Simulation summary

With PBEsol, we obtain for rock-salt calcium monotelluride [#225] a calculated Eg^dir of 2.451 eV. With PBEsol, we obtain for Cd2ZnTe3 [#119] a calculated Eg^dir of 0.752 eV. Calculations on silicon dioxide (SiO2) [#9] with LDA yield a calculated Eg^dir of 5.534 eV. Experimentally, SiO2 (P42/mnm) has an optical gap of 8.75 eV (single crystal, 290 K, optical absorption threshold). With HSE06@PBE, we obtain for CsAu3Se2 [#164] a calculated Eg^dir of 2.837 eV. With TPSS, we obtain for sphalerite (zinc(II) sulfide) (-1.5% biaxial strain in the (001) plane) a calculated Eg^dir of 2.297 eV. In the lab, unstrained ZnS (β, F-43m) shows a band gap of 3.54 eV (300 K). With LDA, we obtain for MgZn2S2Se [#119] a calculated Eg^dir of 1.973 eV. Calculations on ScAlN2 [P3m1] with HSE06 yield a calculated Eg^dir of 4.612 eV. Calculations on GaAlN2 [#160] (+1% uniaxial strain along [1-100], other dimensions held) with HSE06@PBE yield a calculated Eg^dir of 3.901 eV. Calculations on zinc telluride (ZnTe) [#216] with HSEsol yield a calculated Eg^dir of 2.146 eV. When it is measured, the band gap is 2.26 eV. With GLLB-SC, we obtain for LiZnN [F-43m] a calculated Eg^dir of 1.482 eV. As measured, it has a band gap of 1.98 eV (photoacoustic spectroscopy). Calculations on hydrophilite (calcium dichloride) with GW (G0W0@PBE) yield a calculated Eg^dir of 8.641 eV. Measurements on it find a band gap of 10.5 eV (single crystal, XPS and quantum yield). Calculations on zinc-blende GaAs [F-43m] (at 8 GPa) with GW (G0W0@PBEsol) yield a calculated Eg^dir of 2.158 eV. In the lab, GaAs (F-43m) at ambient pressure shows a band gap of 1.4 eV (300 K). With PBEsol0, we obtain for potassium tetrabromopalladate (K2PdBr4) [#123] (+3% uniaxial strain along [001]) a calculated Eg^dir of 3.243 eV. In experiments on unstrained K2PdBr4 (P4/mmm), the optical gap is 1.82 eV (single crystal, 8 K, optical absorption). Calculations on In2AlN3 [#119] with HSE06@PBE yield a calculated Eg^dir of 1.493 eV. With HSE06, we obtain for TiGeO4 [#65] (on the lattice of SnGeO4) a calculated Eg^dir of 2.532 eV. With r²SCAN+D3(BJ), we obtain for rock-salt potassium bromide (at 6 GPa) a calculated Eg^dir of 5.878 eV. Measurements on KBr (Fm-3m) at ambient pressure find a band gap of 7.5 eV. With PBEsol+D3(BJ), we obtain for sodium azide (NaN3) [#166] (at 10 GPa) a calculated Eg^dir of 4.059 eV. With GLLB-SC, we obtain for zinc-blende aluminium antimonide (at 6 GPa) a calculated Eg^dir of 3.264 eV. Measurements on AlSb (zincblende, F-43m) at ambient pressure find a smallest direct gap of 2.3 eV (295 K, critical point E0, electroreflectance). With HSE06@PBE, we obtain for ZB indium(III) phosphide (+1.5% biaxial strain in the (111) plane, other dimensions held) a calculated Eg^dir of 1.095 eV. In experiments on unstrained InP (sphalerite, F-43m), the band gap is 1.35 eV (at Γ). With HSE06@PBE, we obtain for BaMg2P2 [#164] a calculated Eg^dir of 2.528 eV. With PBE0@PBE, we obtain for calcium acetylide-I [#139] (-3% uniaxial strain along [110]) a calculated Eg^dir of 4.301 eV. Calculations on antifluorite dipotassium telluride with GW (G0W0@PBEsol) yield a calculated Eg^dir of 3.693 eV. With PBEsol, we obtain for zinc-blende CdTe [F-43m] (-1% uniaxial strain along [111]) a calculated Eg^dir of 0.613 eV. When CdTe (F-43m) is measured, the band gap is 1.4 eV (p-type electrode). Calculations on 2H-SiC [P63mc] with GW (G0W0@PBE) yield a calculated Eg^dir of 4.988 eV. Measurements on SiC (3C, F-43m) find a smallest direct gap of 6.0 eV (298 K).